First-principles data

GaB₂N₂P (P3m1), at 10 gigapascals by TASK → hole effective mass (harmonic mean over directions) 0.314 m_0
ZnGaAlO₄ (Imma) by DFT (PBEsol) → Debye temperature from elastic constants 638.2 K
MgCdHg₃S₅ (Imm2) by DFT (PBEsol) → electron band mass 0.06 m_0
Cd₂SeTe (Cm), under biaxial strain of -2% in the (001) plane by PET-OMAD-S (machine-learned potential) → volume per atom 30.3 Å^3/atom
W2V2S5Te3 (Cm) by r²SCAN+rVV10 → volume per atom 20.5 Å^3/atom
matlockite-type NdOCl, under uniaxial strain of +1.5% in the [100] direction by DFT (PBEsol) → volume per atom 17.6 Å^3/atom [observed: unstrained NdOCl (P4/nmm): volume = 18.25 Å³/atom (diffraction)]
MoZrCN (P4/mmm) by DFT (r2SCAN) → Debye temperature from elastic constants 687.7 K
Rb₂MgZnF₆ (P4/mmm), under biaxial strain of +1.5% in the (001) plane by DFT (PBEsol) → electron band mass 0.52 m_0
CaMg₄Y (P-6m2), +1.6% biaxial (0001) strain at constant perpendicular cell length by DFT (PBE) (remark: doubtful: it includes the strain energy of another functional's geometry) → ΔE vs. the undeformed cell -1.331 meV atom⁻¹
Sr2NbSnO6 (P4/mmm) by MACE-MPA-0 (machine-learned potential) → heat of formation -2.61 eV atom⁻¹
Zn₄ZrP₂As₂ (P4/mmm) by SevenNet-l3i5 (machine-learned potential) → volume per atom 20.1 Å^3/atom
CaCrBO4 (Ccc2) by PBE+U → heat of formation -2.73 eV atom⁻¹
NaBiO₂ (C2/c), under uniaxial strain of +0.75% in the [001] direction by DFT (PBE) → volume per atom 16.1 Å^3/atom [observed: unstrained NaBiO2 (C2/c): volume = 15.60 Å³/atom (diffraction)]
HfV₃S₄O₄ (Cmmm) by DFT (PBE) → electronic density of states near the Fermi level (within about 0.4 eV) 0.497 states/eV per atom, near-EF spin polarization 71.54 %
cubic perovskite SrSnO₃ by WC → calculated band-gap energy 1.31 eV [observed: SrSnO3 (perovskite, Pnma): optical gap = 4.06 eV]
Pd2GeSi (P21/m), +2.25% biaxial strain in the (010) plane by DFT (PBEsol) → lattice parameter a 5.762 Å, lattice constant b 3.363 Å, lattice constant c 6.311 Å, crystal density 8.514 g cm⁻³, mean NN distance 2.465 Å, shortest Ge–neighbor distance in the first coordination shell 2.519 Å
Si, sheet by DFT (PBE) → work function 4.60 eV
InGaS₃ (C2/m), under biaxial strain of +0.5% in the (001) plane by DFT (r2SCAN) → volume per atom 22.0 Å^3/atom
MnHgSe₂ (Cm), under uniaxial strain of +3% in the [001] direction by SevenNet-0+D3(BJ) (machine-learned potential) → ΔE vs. the undeformed cell 2.081 meV atom⁻¹, stress along the uniaxial loading direction (positive for tension) 0.866 GPa
Pd₄Al₃Sn (R3) by PET-MAD-S 1.6 (machine-learned potential) (remark: without LO-TO splitting) → highest Γ-point phonon frequency 302 1/cm
GaIn₃N₄ (P-43m) by DFT (PBE) → volume per atom 14.9 Å^3/atom
ScSbSTe₂, 2D sheet by DFT (PBE) → mean NN distance 2.824 Å, separation of the outermost nuclei along the surface normal 6.805 Å, lattice parameter a 4.109 Å, Sc-site bond length averaged over the 3 nearest neighbours 2.557 Å
Pb2HfNbO6 (P4/mmm), -1.5% biaxial strain in the (001) plane by DFT (PBEsol) → ε⊥ (normal to the (001) plane) 0.983 %
In₂TeSe, 2D sheet, strained -1% along both in-plane axes by DFT (PBEsol) → ΔE vs. the undeformed cell 1.189 meV atom⁻¹, average in-plane stress (tensile positive) -0.313 N/m